{"compound": "Ga2Hg2Mn", "space_group": "Fmmm", "method": "PBEsol", "remark": "not the ground state", "V/N [Å^3/atom]": 20}
{"compound": "B2 TiRu", "space_group": "Pm-3m", "system": "+2.4% uniaxial strain along [110]", "experiment": "unstrained TiRu (Pm-3m): volume 14.47 Å³/atom (diffraction)", "method": "PET-OMat-S (machine-learned potential)", "V/N [Å^3/atom]": 15}
{"compound": "NiCuAl2", "space_group": "P4/mmm", "method": "PBEsol", "V/N [Å^3/atom]": 12}
{"compound": "Zn2SSe", "space_group": "P3m1", "system": "+2.25% biaxial strain in the (0001) plane", "method": "LAK", "V/N [Å^3/atom]": 23}